| Compound | Symmetry | System | Method | Remark | Result | measured |
|---|---|---|---|---|---|---|
| La5Ag4Cd | P4/mmm | +2% (001) biaxial strain | vdW-DF-cx | - | DOS near E_F (about ±0.2 eV) 1.147 states/eV per atom | - |
| Pd3In7 | Im-3m | - | mBEEF | doubtful | DOS near E_F (about ±0.4 eV) 0.269 states/eV per atom | - |
| HfMoS2Te2 | P-6m2 | - | r2SCAN+rVV10 | - | theoretical density 6.906 g/cm3; average nearest-neighbor distance 2.642 angstrom; cell length a 3.528 angstrom; lattice parameter c 13.24 angstrom; average of the 6 shortest interatomic distances from the Hf site 2.560 angstrom | - |
| Cd2ZnS3 | Cc | - | r2SCAN | - | average volume per atom 23.3 A^3/atom | - |
| calcium pyroniobate (Ca2Nb2O7) | C2/m | -2% (001) biaxial strain | r2SCAN | - | m_e* 2.99 mₑ | - |
| selenium (Se) | C222_1 | -2% uniaxial strain parallel to [010] | r2SCAN+D3(BJ) | doubtful: it relaxed to a cell whose proportions differ from the given one's by over 8% | theoretical band gap 1.50 eV | unstrained Se (hexagonal tellurium structure): band gap 1.8 eV (298 K) |
| InAlSe2 | I-42d | - | PBEsol | - | static relative permittivity 27.3 | - |
| Nb2MoSiGe5 | C2 | - | HSE06 | - | average volume per atom 15.3 A^3/atom | - |
| SnIn2GeP4 | Fmm2 | - | PBEsol | - | average volume per atom 23.4 A^3/atom | - |
| GeCl3 | R-3 | at a pressure of 3 GPa | HSE06+D3 | - | theoretical band gap 4.98 eV | - |
| cubic perovskite CaVO3 | - | - | SCAN+rVV10 | - | heat of formation -3.11 eV per atom | - |
| RuNiAl2 | P4/mmm | - | optB86b-vdW | without LO-TO splitting | maximum zone-center phonon frequency (no LO-TO splitting) 381 1/cm | - |
| Bi2Se2Te | R3m | - | HISS+SOC | - | theoretical band gap 0.20 eV | Bi2Se2Te (alloy, R-3m): band gap 0.25 eV (ARPES at 10-80 K) |
| BAl6P6Sb | R3m | - | r2SCAN | - | theoretical density 2.793 g/cm3; average nearest-neighbor distance 2.312 angstrom; cell length a 3.848 angstrom; lattice parameter c 66.80 angstrom; average of the 4 shortest interatomic distances from the B site 2.218 angstrom | - |
| Cr2VWN4 | P3m1 | - | PBEsol+DMFT | - | maximum long-time d-shell magnetic moment in the paramagnetic phase 0.275 Bohr magnetons; largest instantaneous d-shell moment m_inst 1.921 Bohr magnetons; quasiparticle mass enhancement 1.239 | - |
| In2Se5 | Cc | -1% uniaxial strain parallel to [100] | rev-vdW-DF2 | - | m_e* 0.22 mₑ | - |
| Zr2N2O | I4/mmm | - | PBEsol | doubtful | hole eff. mass (directional harmonic avg.) 0.656 mₑ | - |
| Hg3Be4S3Te4 | R3m | - | HSE06 | - | theoretical band gap 0.00 eV | - |
| In3P2As | I-4m2 | - | r2SCAN | - | average volume per atom 26.6 A^3/atom | - |
| Tl2VCl5Br | I4mm | - | r2SCAN | - | net spin moment 0.11 μB per atom | - |
| AgCu2GaSe4 | I-42m | - | PET-OMat-S (machine-learned potential) | - | frequency of the lowest Γ-point optical mode (negative values denote imaginary frequencies) 53.87 1/cm | - |
| Sc3RuCoGa4 | P-6 | - | SevenNet-l3i5 (machine-learned potential) | without LO-TO splitting | maximum zone-center phonon frequency (no LO-TO splitting) 248 1/cm | - |
| Cu2P2O7 | P21/c | - | PBEsol | - | maximum local spin moment 0.649 Bohr magnetons | - |
| Sc3Ir2Cd3 | P-62m | - | HSE06 | - | DOS near E_F (about ±0.2 eV) 0.482 states/eV per atom; shear modulus (VRH average) 45.45 GPa; Hill-averaged Young's modulus 119.1 GPa; single-crystal elastic constant C11 169.8 GPa; single-crystal elastic constant C12 88.54 GPa; single-crystal elastic constant C13 62.17 GPa | - |
| V2Co3Pt | C2 | - | PET-OMat-S (machine-learned potential) | - | shear modulus (VRH average) 78.65 GPa; Hill-averaged Young's modulus 208.3 GPa; ν_H 0.324; longitudinal sound velocity v_l (polycrystalline) 5.318 km/s; transverse sound velocity v_t of the polycrystalline aggregate 2.712 km/s; elastic-constant Debye temperature T_D 392.3 K | - |
| high quartz (silica) | - | -1.6% uniaxial strain parallel to [0001] | PBEsol | - | ΔE vs. the undeformed cell 1.072 meV per atom; σ (uniaxial, tension positive) -1.531 GPa | - |
| LaCN2Cl | P2_1/m | ε_biax = -3.6% in the (001) plane, all other strains zero | MACE-MPA-0 (machine-learned potential) | - | ΔE vs. the undeformed cell 43.91 meV per atom; average in-plane stress (tensile positive) -13.61 GPa | - |
| Sr2CoH5 | I4mm | - | LDA | - | frequency of the lowest Γ-point optical mode (negative values denote imaginary frequencies) 134.4 1/cm | - |
| NbIr2 | P6/mmm | - | TPSS | - | DOS near E_F (about ±0.2 eV) 1.113 states/eV per atom; average Fermi velocity 4.668 10⁵ m/s | - |
| CrWN2 | Pmm2 | -1.6% biaxial strain in the (001) plane | r2SCAN | - | cell length a 2.712 angstrom; length of lattice vector b 2.743 angstrom; lattice parameter c 4.853 angstrom; theoretical density 12.14 g/cm3; average nearest-neighbor distance 2.088 angstrom; distance from tungsten to the closest atom in its first coordination shell 2.115 angstrom | - |
| La2LuNiAl3Ge2 | Amm2 | uniaxially strained by +3% along [010], zero transverse strain | r2SCAN | - | average nearest-neighbor distance 2.738 angstrom; distance from nickel to the closest atom in its first coordination shell 2.614 angstrom; longest Ni bond length in the first coordination shell 3.039 angstrom | - |
| PbSn2Se2Te | P3m1 | - | PBEsol | - | average volume per atom 28.5 A^3/atom | - |